## 3R-tungsten disulphide, +3% isotropic strain within the (0001) plane
HLE16 results
calculated direct gap Eg,dir: 1.379 eV
experiment: unstrained WS2 (3R, R3m): smallest direct gap 2.06 eV (77 K, A exciton transition energy, exciton binding not added)

## orthorhombic tantalum(V) oxide (Cmmm), +3.6% isotropic strain within the (100) plane
WC results
calculated direct gap Eg,dir: 2.658 eV
experiment: unstrained Ta2O5 (Amm2): band gap 4.0 eV (powder, diffuse reflectance)

## rhombohedral CaMgSbI (R-3m)
DD-RSH-CAM results
calculated direct gap Eg,dir: 3.340 eV

## rhombohedral indium sesquioxide (R-3)
DD-r2SCANH results
calculated direct gap Eg,dir: 3.716 eV
experiment: In2O3 (cubic, Ia-3): band gap 2.8 eV

## rhombohedral CsBaN3O6 (R3)
r2SCAN meta-GGA results
calculated direct gap Eg,dir: 2.898 eV

## Ba3GeO (Imma)
HSEsol+SOC results
calculated direct gap Eg,dir: 0.202 eV
experiment: Ba3GeO (Pnma): optical gap 0.58 eV (at an unstated temperature, by diffuse reflectance, on a polycrystal)

## LuAuOS (Cmme)
RS-DDH results
calculated direct gap Eg,dir: 0.976 eV

## cubic calcium titanium oxide (Pm-3m)
HSE06 hybrid DFT results
calculated direct gap Eg,dir: 3.929 eV
experiment: CaTiO3 (orthorhombic perovskite, Pnma): smallest direct gap 3.5 eV (Gamma-Gamma, approximate)